In the lab, unstrained CsPbBr3 (Pnma) shows a volume of 39.66 Å³/atom (293 K, diffraction). With PET-OMAD-S (machine-learned potential), we obtain for orthorhombic CsPbBr3 (biaxially strained by +1.2% in the (001) plane) an average volume per atom of 37.1 Å3/atom.

Calculations on PbHgTe2 (P3m1, #156) with HSE06 yield a calculated direct band gap of 0.997 eV.

Calculations on Na4RuPtSb4 (C2/m, #12) with r²SCAN+rVV10 yield an E_f of -0.32 eV/atom.

As measured, MgTe (P63mc) has a volume of 33.00 Å³/atom (diffraction). Calculations on wurtzite MgTe (P63mc) with PBE (remark: doubtful) yield an average volume per atom of 34.5 Å3/atom.

With r2SCAN, we obtain for VCuBr2F (P2/m, #10) (under an applied pressure of 2.5 GPa) a longest Cu bond length in the first coordination shell of 2.525 Å and a volumetric strain of -4.870 %.

Calculations on Ag2PbGeTe4 (Ama2) (-0.8% biaxial strain in the (001) plane) with PET-OMat-S (machine-learned potential) yield an average volume per atom of 32.3 Å3/atom.

With PBE, we obtain for CdZn5S6 (P3m1, #156) an average volume per atom of 21.1 Å3/atom.

With PBEsol, we obtain for Y4IrCuZn2 (R-3m, #166) (remark: without LO-TO splitting) a highest Γ-point phonon frequency of 174 cm^-1.

Calculations on Ge7C (P3m1, #156) with PET-OMat-S (machine-learned potential) (remark: without LO-TO splitting) yield a highest Γ-point phonon frequency of 575 cm^-1.

With PBE+D3(BJ), we obtain for HfSiSe (P4/nmm, #129) a lowest Γ-point phonon frequency excluding acoustic modes (imaginary reported as negative) of 97.22 cm^-1.

Calculations on Ba2SnTiO6 (Fm-3m, #225) (biaxially strained by -2% in the (001) plane) with PBE yield an average volume per atom of 13.4 Å3/atom.

With WC, we obtain for a two-dimensional crystal of CdGeCl6 an E_vac − E_VBM of 7.66 eV.

Calculations on RuCo (R-3m, #166) with PBEsol (remark: not the ground state) yield an electronic DOS in a window of about ±0.2 eV centered on the Fermi energy of 1.389 states/eV per atom and an average band velocity magnitude at EF of 4.023 10⁵ m/s.

Calculations on LiFe6Ga4 (R-3m, #166) with WC yield a calculated electronic band gap of 0.00 eV.

Calculations on ordered GaP0.5As0.5 (Pmn2_1, #31) (lattice fixed to that of In2PAs) with PET-OMat-S (machine-learned potential) yield a modulus of rigidity (Hill average) of 29.88 GPa, a Hill Young's modulus EH of 56.53 GPa, a Poisson's ratio (Voigt–Reuss–Hill average) of -0.054, a longitudinal wave velocity of the polycrystalline aggregate of 3.953 km s⁻¹, an isotropic aggregate VS of 2.866 km s⁻¹ and a Debye temperature from elastic constants of 303.5 K.

With PBEsol, we obtain for Fe2Te3 (P-31c, #163) a mass per unit volume of 8.256 g cm⁻³, a mean distance to the closest neighbouring atom of 2.523 Å, a lattice constant a of 6.607 Å, a c lattice constant of 10.53 Å and a first-shell ⟨d⟩ at the Fe site of 2.572 Å.

Experiment gives unstrained Cs2SiF6 (Fm-3m) a highest zone-centre phonon of 723 cm⁻¹ (powder, infrared absorption in Nujol mull). With PBEsol, we obtain for Cs2SiF6 (Fm-3m, #225) (lattice fixed to that of Cs2GeF6) (remark: without LO-TO splitting) a highest Γ-point phonon frequency of 706 cm^-1.

Calculations on WPCl (P-6m2, #187) with PBE+D3(BJ) yield an electronic DOS in a window of about ±0.2 eV centered on the Fermi energy of 0.640 states/eV per atom.

With r²SCAN+rVV10, we obtain for FeRu (P4/mmm, #123) (remark: doubtful) an E_f of 0.47 eV/atom.

With PET-OMat-S (machine-learned potential), we obtain for HfAl (P-6m2, #187) (under uniaxial strain of +2% in the [1-100] direction) an average volume per atom of 19.8 Å3/atom.

With RPBE, we obtain for BeS (F-43m) (on the lattice of BeSe) a calculated direct band gap of 4.267 eV.

Calculations on KNaNiF4 (I4mm, #107) (+2% axial strain along [110] at fixed cross-section) with PW91 yield a magnetization M of 0.29 μB per atom.

Measurements on unstrained CoFe (wairauite, Pm-3m) find a density of 8.2 g/cm³. Calculations on B2 CoFe (biaxially strained by +1% in the (001) plane) with PBE yield a mass per unit volume of 8.229 g cm⁻³, a mean distance to the closest neighbouring atom of 2.469 Å, a min. Fe–1NN distance of 2.469 Å, a longest Fe bond length in the first coordination shell of 2.469 Å and an out-of-plane strain normal to (001) of -1.030 %.

Calculations on BaTiIr6Si4 (P6/mmm, #191) with SCAN (remark: doubtful) yield an electronic DOS in a window of about ±0.4 eV centered on the Fermi energy of 0.539 states/eV per atom.